Ni₆Pd₂CoFe₃ in P4mm, #99, +1% (110) biaxial strain / r²SCAN / volume: 12 A^3/atom
Ag3NO3Se in R3c, +1% uniaxial strain along [1-100] / PET-MAD-S 1.6 (machine-learned potential) / volume: 15 A^3/atom
Ni₂CaGeSi in P4/nmm, #129 / HSE / volume: 16 A^3/atom
Ti2Co3Cu in R-3m / GGA-PBEsol / volume: 12 A^3/atom
Pb4Sn3S6Se in Cm, at 4 GPa / SevenNet-0 (machine-learned potential) / volume: 25 A^3/atom
Pt₃Fe₅ in I4̄m2, #119, external pressure of 6 GPa / MEAM (force field) / volume: 13 A^3/atom
Pd₂ZrMg in Fm3̄m, #225 / WC / volume: 17 A^3/atom
InAlBaPo₄ in P4₂22, #93 / SOGGA / volume: 36 A^3/atom
Ga₃Pt₅ in Pbam, #55, under uniaxial strain of -2% in the [001] direction / GGA-PBEsol / volume: 15 A^3/atom [measured: unstrained Ga3Pt5 (Cmmm): volume 14.74 Å³/atom (diffraction)]
Cu2ZnSnSe2Te2 in C2, +1.5% uniaxial strain along [001] / PET-MAD-S 1.6 (machine-learned potential) / volume: 26 A^3/atom
Ba₄TeSI₂ in P1̄, #2 / GGA-PBEsol / volume: 38 A^3/atom
barium plutonate (BaPuO₃) in Pm3̄m, #221 / HISS / volume: 17 A^3/atom [measured: BaPuO3 (Pnma): volume 16.84 Å³/atom (diffraction)]
Ge₆H₁₄O₅ in C2, #5, external pressure of 3 GPa / r2SCAN+D3(BJ) / volume: 10 A^3/atom
VAg₂CuS₃Se in Cm, #8 / vdW-DF3-opt2 / volume: 24 A^3/atom
Ga₃PAsSb in P3m1, #156 / PBEsol+D3(BJ) / volume: 23 A^3/atom
Sn₂ZnNiU₂ in P6̄m2, #187 / SOGGA11 (remark: doubtful) / volume: 20 A^3/atom